| Crystal | Space group | Case | Method | Remark | Calculated band gap Eg [eV] | expt. |
|---|---|---|---|---|---|---|
| Sb₂SeTe₂ | - | 2D form, -3% biaxial strain in its plane | PW91 | - | 0.90 | - |
| zinc-blende InAs | F-43m | +6.75% shear strain between [001] and [110] | PBE0 | doubtful: the step to a band edge, which was taken from another method's bands, may not hold here | 0.55 | unstrained InAs (sphalerite, F-43m): band gap = 0.36 eV (at Γ) |
| Zr₃HfO₈ | Pmm2, orthorhombic | - | DFT-PBEsol | - | 4.02 | - |
| Cd₅HgS₂Se₄ | P3m1, trigonal | - | PBE0@PBE | - | 1.69 | - |
| ZnSiSb₂ | P4/mmm, tetragonal | - | PBE+SOC | - | 0.00 | - |
| MgCl₂ | Cmcm, orthorhombic | - | HSE06@PBE | - | 4.97 | MgCl2 (R-3m): band gap = 9.2 eV |
| ZrTiTa₄Si₁₂ | P2, monoclinic | on the lattice of ZrTiV4Si12 | LAK | - | 0.00 | - |
| PbZrO3 | Amm2 | - | LDA (VWN) | - | 2.60 | - |
| Cd₄SSe₂Te | P3m1, trigonal | P3m1 order with 40% unlike pairs | SCAN | - | 0.38 | - |
| MgCaZnO₃ | P3m1, trigonal | - | DFT-PBE | - | 1.96 | - |
| CuAu-ordered Ga₂PAs | P4̄m2, tetragonal | - | DFT-HSE06 | - | 1.90 | Ga2PAs (alloy, F-43m): band gap = 2.0 eV (300 K) |
| wurtzite CdS | P6₃mc, hexagonal | - | DFT (LDA) | - | 0.90 | band gap = 2.5 eV (wurtzite, bulk) |
| Ti3Ta3Al2C4 | P3m1 | +1% biaxial strain in the (10-10) plane | DFT-PBE | - | 0.00 | - |
| cubic Cs₃AlF₆ | Fm3̄m, cubic | -0.5% uniaxial strain along [110] | PBE0@PBE | - | 9.58 | - |
| Zr2Co2PSb | R3m | - | GW (G₀W₀@PBE) | - | 1.33 | - |
| Hg2MgZnS4 | P3m1 | P3m1 order with 40% unlike pairs | PBE0@PBE | - | 2.29 | - |
| CaZn2 | Imma | at 1 GPa | DFT (LDA) | - | 0.00 | - |
| Ir₅Sn₇ | I4mm, tetragonal | -1.5% uniaxial strain along [001] | PW91 | - | 0.00 | - |
| RuFe₂Ni | P4/mmm, tetragonal | at 10 GPa | DFT-PBE | - | 0.00 | - |
| melonite (NiTe₂) | - | -1% uniaxial strain along [0001] | DFT-PBE | - | 0.00 | unstrained NiTe2 (P-3m1): band gap = 0 eV (a metal, no gap) |
| ReMoO6 | P4/mmm | +2.4% biaxial strain in the (001) plane, other dimensions held | DFT-PBEsol | - | 0.00 | - |
| Li₃OCl | Pm3̄m, cubic | - | DFT-HSE06 | - | 6.46 | - |
| polar orthorhombic HfO₂ | Pca2₁, orthorhombic | +1.5% biaxial strain in the (001) plane | DFT-PBEsol | - | 4.24 | HfO2 (phase not stated): band gap = 6.0 eV (gate dielectric) |
| MnSb₂F₁₂ | - | 2D form, +0.75% uniaxial strain in its plane, at right angles to a shortest lattice vector | HSE03 | - | 4.40 | - |